DFT results

Q: What does r2SCAN shifted to the HSE06 gap give for TlAg₂AuF₈ in P-1, No. 2?
A: The calculated offset of the absorption onset above the band gap is 0.21 eV, the direct optical absorption onset E_onset at 10 μm⁻¹ is 2.81 eV, the α at 589 nm (direct transitions only) is 0.00 per μm and the ideal solar conversion efficiency of a 0.5 micron thick PV cell without phonon-assisted absorption is 11.1 %.

Q: What does r2SCAN+rVV10 shifted to the HSE06 gap give for 3R-MoSe₂?
A: The refractive index at 589 nm (E ⊥ c) is 4.74 and the index of refraction along c at a wavelength of 589 nm is 3.44.
As measured, MoSe2 (P63/mmc) has a refractive index of 4.22. As measured, MoSe2 (layered, uniaxial, P63/mmc) has a refractive index of 4.21 (at 1550 nm, in the basal plane, spectroscopic ellipsometry).

Task: estimate the r²SCAN result for the 119Sn Mössbauer spectrum of HfNbSn4 in I4/mcm.
Answer: Sn Mössbauer isomer shift with respect to CaSnO₃ or SnO₂ 2.07 mm/s, quadrupole splitting (QS) at the Sn site 1.98 mm/s, electric field gradient (EFG) V_zz at tin nuclei -23.7 ×10²¹ V/m² and EFG asymmetry parameter η at the Sn site 0.25

Task: estimate the r²SCAN result for ScAsO₄·H₂O in P-1, No. 2.
Answer: mean atoms-in-molecules (AIM) basin volume for Sc 8.5 Å³, mean atoms-in-molecules (AIM) basin volume for H 1.7 Å³, mean atoms-in-molecules (AIM) basin volume for As 7.6 Å³ and mean atoms-in-molecules (AIM) basin volume for O 16.2 Å³